Computed values

When a sheet of HfTiAs2Br2 (Pm) (1 layer) is calculated with LDA, the cleavage energy Ecl is 0.33 J/m².

When the (112̄0) TlGaPAs surface (R3m) (8.3 Å film) is calculated with LDA, the electron affinity (EA) is 4.30 eV.

We ran PBEsol on ordered Cd₀.₂₅Mg₀.₅Zn₀.₂₅O (Amm2) and found that its a-axis lattice constant is 3.331 Å, its lattice parameter b is 7.886 Å and its cell parameter along the c axis is 8.210 Å.

When the (110) CsCl-type LiAg surface (Pm3̄m) (11.2 Å film) is calculated with rSCAN (remark: doubtful: it includes the strain energy of another functional's geometry), the γ_surf is 0.64 J/m².

We ran PBE on TiSi (Cmmm) and found that its formation enthalpy is -0.53 eV/atom. In experiments on TiSi (Pnma), the formation enthalpy is -143 kJ/mol (mass spectrometry).

When the point defect V_Ti⁰ (site 2 of 2) in ordered TiTa₀.₅Nb₀.₅C₂ (P2/m) (32-atom cell, from the pure elements) is calculated with PET-OMAD-S (machine-learned potential), the formation energy is 6.94 eV.

We ran PBE on the (111) Ti₃Ag surface (Pm3̄m) (11.7 Å film) and found that its Fermi-level density of states is 1.951 states/eV per atom.

When the (001) yttrium orthoniobate surface (P2/c) (5.3 Å film) is calculated with PBEsol, the γ_surf is 0.94 J/m².

When a 2D sheet of ordered W₀.₅Mo₀.₅STe is calculated with PBEsol, the conduction-band effective mass is 0.54 mₑ.

When the (0001) hcp elemental rhodium surface (P6₃/mmc) (10.8 Å film) is calculated with LDA, the mean density of states in a window of roughly ±0.2 eV centred on EF is 1.660 states/eV per atom.

We ran LDA on the (010) MnPd₄Zn surface (P2₁/m) (6.2 Å film) (remark: not the ground state) and found that its net spin moment is 0.80 Bohr magnetons per atom.

When a sheet of 1T-HfS2 (P-3m1) (4 layers) is calculated with PBE, the electron affinity (EA) is 5.32 eV.